{"formula": "monoclinic Sc2Hf3N6 (scandium hafnium nitride)", "sg": "#12", "xc": "r2SCAN meta-GGA", "E_f [eV/atom]": -1.96}
{"formula": "hexagonal GaHO2", "sg": "#186", "lab value": "GaHO2 (phase not stated): density = 5.23 g/cm³ (orthorhombic)", "xc": "r2SCAN+rVV10", "density ρ [g/cm3]": 4.85, "formation energy ΔEcp relative to the most competing phases [meV atom⁻¹]": 79, "atomization energy per atom [eV/atom]": 4.44}
{"formula": "orthorhombic As3Be2N9Zn4", "sg": "#36", "xc": "HSE06 hybrid DFT", "calculated minimum direct band gap [eV]": 3.78, "calculated E_gap with SO coupling [eV]": 3.78, "density ρ [g/cm3]": 5.54, "formation energy ΔEcp relative to the most competing phases [meV atom⁻¹]": 128}
{"formula": "Mn5Co3B32", "sg": "P2/m", "case": "dilute Cu solute", "xc": "r2SCAN meta-GGA", "solution enthalpy ΔH_sol of copper [eV]": 1.71, "enthalpy of solution of Cu at saturation [eV]": 1.71, "ΔV_rel(Cu) [Å3]": 1.9}
{"formula": "cubic Ti-Pd-Zn compound Ti6PdZn", "sg": "#200", "xc": "r2SCAN+rVV10", "magnetic moment per atom [μB/atom]": 0.00}
{"formula": "OsC2O2I2", "sg": "Pbca", "xc": "r2SCAN meta-GGA", "density ρ [g/cm3]": 4.47, "formation energy ΔEcp relative to the most competing phases [meV atom⁻¹]": -38, "atomization energy per atom [eV/atom]": 5.10}
{"formula": "MgZn7O8", "sg": "P3m1", "xc": "HSE06 hybrid DFT", "density ρ [g/cm3]": 5.31, "formation energy ΔEcp relative to the most competing phases [meV atom⁻¹]": 9}
{"formula": "K3PtO4", "sg": "C2/m", "xc": "r2SCAN meta-GGA", "mass loss as O2 in the first decomposition step [%]": 2.1}
{"formula": "CuScTi9O20", "sg": "C2/m", "xc": "r2SCAN meta-GGA", "magnetic moment per atom [μB/atom]": 0.00}
{"formula": "orthorhombic BaFeO4 (barium iron oxide)", "sg": "#62", "xc": "HSE06 hybrid DFT", "calculated E_gap [eV]": 3.27}
{"formula": "tetragonal CuPS3", "sg": "#136", "xc": "r2SCAN+rVV10", "incompressibility [GPa]": 34}
{"formula": "trigonal BaBiO6Sb", "sg": "#149", "xc": "r2SCAN meta-GGA", "magnetic moment per atom [μB/atom]": 0.00}
{"formula": "Sr16CrTe15O64", "sg": "P2", "xc": "r2SCAN meta-GGA", "magnetic moment per atom [μB/atom]": 0.00}
{"formula": "cubic Cs2RbYH6 (cesium rubidium yttrium hydride)", "sg": "#225", "xc": "r2SCAN meta-GGA", "E_f [eV/atom]": -0.38}
{"formula": "Al31VTe18S30", "sg": "P1", "xc": "r2SCAN meta-GGA", "shear modulus [GPa]": 21, "Young's modulus of elasticity [GPa]": 52}
{"formula": "stannite Cu2GeTe4Zn", "xc": "r2SCAN+rVV10", "magnetic moment per atom [μB/atom]": 0.00}
{"formula": "cubic Bi2ZnS4 (bismuth zinc sulfide)", "sg": "#227", "xc": "G0W0 from r2SCAN (with r2SCAN's spin-orbit coupling added)", "calculated minimum direct band gap (G0W0+SOC) [eV]": 1.87, "calculated energy difference between the lowest direct and fundamental quasiparticle gaps (G₀W₀ including spin–orbit coupling) [eV]": 1.02}
{"formula": "orthorhombic AuVO3 (gold vanadium oxide)", "sg": "#74", "xc": "HSE06 hybrid DFT", "calculated minimum direct band gap [eV]": 1.57}
{"formula": "monoclinic As2Ca10S7", "sg": "#12", "xc": "r2SCAN meta-GGA", "density ρ [g/cm3]": 2.76, "formation energy ΔEcp relative to the most competing phases [meV atom⁻¹]": 29, "atomization energy per atom [eV/atom]": 4.63}
{"formula": "trigonal Ba10O26P6", "sg": "#147", "xc": "HSE06 hybrid DFT", "calculated E_gap [eV]": 4.10}
{"formula": "B20 PtAl", "sg": "P213", "xc": "r2SCAN meta-GGA", "magnetic moment per atom [μB/atom]": 0.00}
{"formula": "Cs3Ta2As4O12I", "sg": "R-3", "xc": "r2SCAN meta-GGA", "cell volume per atom [A^3/atom]": 21.3}
{"formula": "Co15CuB16", "sg": "Pm", "case": "no spin", "xc": "r2SCAN meta-GGA", "cell volume per atom [A^3/atom]": 7.6}
{"formula": "Rb3BiO3", "sg": "P213", "case": "(201) surface", "xc": "r2SCAN meta-GGA", "surface energy per unit area [J m-2]": 0.30}
{"formula": "GdMnBi2", "sg": "P4/nmm", "xc": "r2SCAN meta-GGA", "magnetic moment per atom [μB/atom]": 0.00}
{"formula": "monoclinic ZnSnP2 (zinc tin phosphide)", "sg": "#8", "xc": "r2SCAN meta-GGA", "cell volume per atom [A^3/atom]": 22.6}
{"formula": "Hf5Ti2N8", "sg": "Immm", "case": "pH: 7", "xc": "a Pourbaix diagram (r2SCAN, with tabulated energies of ions and oxides)", "thermodynamic driving force for aqueous decomposition at pH 7 and a potential of 1.23 V [eV/atom]": 3.70, "fraction of non-O, non-H atoms dissolved or released as gas at pH 7 and 1.23 V [%]": 53, "PBR based on oxygen-containing solid products (pH 7, 1.23 V)": 1.4}
{"formula": "cubic Ba6Sr21O26 (barium strontium oxide)", "sg": "#225", "xc": "r2SCAN meta-GGA", "calculated E_gap [eV]": 0.00}
{"formula": "Pt8GaAs", "sg": "P4/m", "xc": "r2SCAN+rVV10", "cell volume per atom [A^3/atom]": 15.3}
{"formula": "monoclinic Hf2RbS6Sb", "sg": "#12", "xc": "r2SCAN meta-GGA", "density ρ [g/cm3]": 4.19, "formation energy ΔEcp relative to the most competing phases [meV atom⁻¹]": -26, "atomization energy per atom [eV/atom]": 4.83}
{"formula": "tetragonal Cd-Sn-Bi compound CdSnBi2", "sg": "#122", "xc": "r2SCAN+rVV10", "shear modulus [GPa]": 14, "Young's modulus of elasticity [GPa]": 36}
{"formula": "MgNb2Ir2Zn3", "sg": "I-42d", "case": "(212) surface", "xc": "r2SCAN meta-GGA", "remark": "may be polar", "surface energy per unit area [J m-2]": 2.09}